{"compound": "perovskite TbScO3", "method": "hybrid DFT (HSE06)", "remark": "4f levels left out", "calculated band gap E_g [eV]": 6.37, "experiment": "TbScO3 (Pnma): band gap 5.61 eV (film, ellipsometry)"}
{"compound": "Li2BeSiO4", "space_group": "#7", "method": "DFT (r2SCAN)", "formation energy from the elements [eV/atom]": -2.83}